Computed values

Q: What does optB86b-vdW give for Mg incorporated on the Sn sublattice in L12 Pd<sub>3</sub>Sn (Pm-3m, cubic) (1 in 8)?
A: The calculated occupied-unoccupied gap is 0.000 eV.

Q: What does AM05+U give for ilmenite NiO<sub>3</sub>Ti (R-3, rhombohedral)?
A: The largest atomic spin magnetic moment is 1.732 Bohr magnetons.
Measurements on it find an ordered moment of 2.3 μB (for Ni, neutron diffraction).

Q: What does rVV10 give for a neutral Cl interstitial in MnCl4 (P2/c) (30-atom cell)?
A: The total magnetization of the cell is 19 Bohr magnetons and the largest atomic spin magnetic moment is 3.431 Bohr magnetons.

Task: estimate the HISS result for the (010) surface of Ga3Al2N2P3 (Cm) (5.3 Å film).
Answer: electron affinity χ 4.3 eV

Task: estimate the DFT-HSE06 result for Pt<sub>5</sub>Rh<sub>4</sub>Zn(101) surface (P4/mmm, tetragonal) (10.8 Å film).
Answer: D(E) averaged from about 0.2 eV below to about 0.2 eV above E<sub>F</sub> 0.892 states/eV per atom

Task: estimate the DFT-PBEsol result for Pb<sub>6</sub>S<sub>5</sub>Te (C2/m, monoclinic) (remark: without LO-TO splitting).
Answer: highest Γ-point phonon frequency 211 1/cm

Q: What does DFT-HSE06 give for AuBa<sub>2</sub>N(11-20) surface (R-3m, rhombohedral) (18.0 Å film)?
A: The calculated direct band gap is 1.120 eV.

Task: estimate the DFT-HSE06 result for AuPt<sub>2</sub>Zn<sub>3</sub> (P4/mmm, tetragonal) (remark: doubtful: it includes the strain energy of another functional's geometry).
Answer: E<sub>f</sub> -0.6 eV/atom

Task: estimate the HSE12s result for Al<sub>6</sub>MnSi<sub>2</sub>(10-10) surface (P-62m, hexagonal) (11.8 Å film).
Answer: electron work function 3.6 eV

Q: What does PET-OMat-S (machine-learned potential) give for neutral antisite Ge on the S sublattice (next to 1 Cr, 1 Cu and 2 Ge) in CrCuGeS<sub>4</sub> (C2/m, monoclinic) (28-atom cell, from the pure elements)?
A: The E<sub>f</sub> is 2.1 eV.

Q: What does DFT (LDA) give for the (100) surface of ScRu2P2 (I4/mmm) (4.0 Å film)?
A: The D(E) averaged from about 0.2 eV below to about 0.2 eV above E<sub>F</sub> is 0.836 states/eV per atom.

Task: estimate the DFT-PBEsol result for Al<sub>3</sub>Mg<sub>3</sub>RhSi<sub>2</sub>(10-10) surface (P-62m, hexagonal) (5.8 Å film).
Answer: E<sub>surf</sub> 1.2 J/m²

Task: estimate the mBJ result for Re substituting for Ga in wurtzite GaP (P63mc) (5.56% Re).
Answer: calculated maximum gap around the Fermi energy 0.807 eV and calculated occupied-unoccupied gap 0.807 eV
In experiments on GaP (wurtzite, P63mc), the band gap is 2.13 eV (nanostructure, 4 K).

Q: What does BEEF-vdW give for Al<sub>2</sub>GeNi<sub>2</sub>Ta (I4/mmm, tetragonal)?
A: The average volume per atom is 14 Å³/atom.

Task: estimate the DFT-PBEsol result for Pt incorporated on the Pd sublattice in Au<sub>7</sub>Pd (Fm-3m, cubic) (1 in 4).
Answer: D(E) averaged from about 0.4 eV below to about 0.4 eV above E<sub>F</sub> 0.283 states/eV per atom

Task: estimate the DFT-HSE06 result for the (11-20) surface of Zr4AlC2Sb (P-6m2) (8.3 Å film) (remark: doubtful: it includes the strain energy of another functional's geometry).
Answer: E<sub>surf</sub> 1.9 J/m²

Q: What does SevenNet-0 (machine-learned potential) give for Co<sub>2</sub>GaGe (Fm-3m, cubic)?
A: The G<sub>H</sub> is 42.36 GPa, the aggregate Young's modulus Y (VRH) is 118.5 GPa, the c<sub>11</sub> is 234.0 GPa, the c<sub>12</sub> is 175.3 GPa, the c<sub>44</sub> is 54.20 GPa and the ν<sub>VRH</sub> is 0.399.

Q: What does SevenNet-l3i5 (machine-learned potential) give for Al<sub>5</sub>Co<sub>2</sub>Cu<sub>2</sub>Ru (Amm2, orthorhombic)?
A: The E<sub>f</sub> is -0.5 eV/atom.

Task: estimate the DFT-PBEsol result for Pd incorporated on the Au sublattice in AuCu<sub>3</sub> (Pmmm, orthorhombic) (1 in 8).
Answer: D(E) averaged from about 0.4 eV below to about 0.4 eV above E<sub>F</sub> 0.293 states/eV per atom

Q: What does r2SCAN+rVV10 give for Cl<sub>3</sub>CrRb(100) surface (C2/c, monoclinic) (12.0 Å film) (remark: not the ground state)?
A: The electron affinity χ is 2.9 eV.

Task: estimate the DFT-HSE06 result for Hf<sub>2</sub>Ni<sub>2</sub>Si<sub>3</sub> (P2<sub>1</sub>/m, monoclinic).
Answer: D(E) averaged from about 0.4 eV below to about 0.4 eV above E<sub>F</sub> 0.276 states/eV per atom

Task: estimate the DFT-PBEsol result for the (0001) surface of Co2Si3 (P-3m1) (13.9 Å film).
Answer: net magnetic moment μ 0.1 μ_B/atom

Q: What does DFT-r2SCAN give for Ir<sub>5</sub>RuSi<sub>4</sub>Ta<sub>2</sub> (I4/mmm, tetragonal)?
A: The average volume per atom is 14 Å³/atom.

Task: estimate the mBEEF result for MnPt<sub>2</sub>Zr(100) surface (I4/mmm, tetragonal) (8.0 Å film).
Answer: electron work function 4.2 eV

Q: What does HSE12 give for O<sub>3</sub>Sr(100) surface (Aea2, orthorhombic) (14.7 Å film)?
A: The electron affinity χ is 0.7 eV.

Q: What does optB86b-vdW give for an ultrathin sheet of AsCaClZn (R-3m, rhombohedral) (2 layers)?
A: The reciprocal of the direction-averaged inverse hole effective mass is 0.212 m₀.

Task: estimate the BEEF-vdW result for the (0001) surface of La2Y3 (R-3m) (14.5 Å film).
Answer: D(E) averaged from about 0.2 eV below to about 0.2 eV above E<sub>F</sub> 2.068 states/eV per atom

Task: estimate the DFT-HSE06 result for IrRh<sub>3</sub>(111) surface (Pm-3m, cubic) (6.6 Å film).
Answer: electron work function 5.0 eV

Task: estimate the DFT-PBEsol result for the (10-11) surface of Rh4Co (R-3m) (6.9 Å film).
Answer: net magnetic moment μ 0.4 μ_B/atom

Task: estimate the vdW-DF2 result for neutral antisite Pt on the Ru sublattice (6-fold site) in La<sub>8</sub>Pt<sub>2</sub>Ru<sub>3</sub> (P-1, triclinic) (26-atom cell).
Answer: D(E) averaged from about 0.4 eV below to about 0.4 eV above E<sub>F</sub> 0.776 states/eV per atom

Task: estimate the r2SCAN+D3(BJ) result for a neutral Se vacancy (site 3 of 4) in Se<sub>8</sub>TaW<sub>3</sub> (Pmm2, orthorhombic) (24-atom cell).
Answer: mean radial shift ⟨Δr⟩ of the defect's first neighbours (negative if inward) -0.193 angstrom and largest host-atom relaxation distance 0.247 angstrom

Task: estimate the DFT-PBEsol result for a neutral N vacancy (site 5 of 5) in B<sub>3</sub>In<sub>2</sub>N<sub>5</sub> (Cm, monoclinic) (30-atom cell).
Answer: total magnetization of the cell 0.968 Bohr magnetons and largest atomic spin magnetic moment 0.238 Bohr magnetons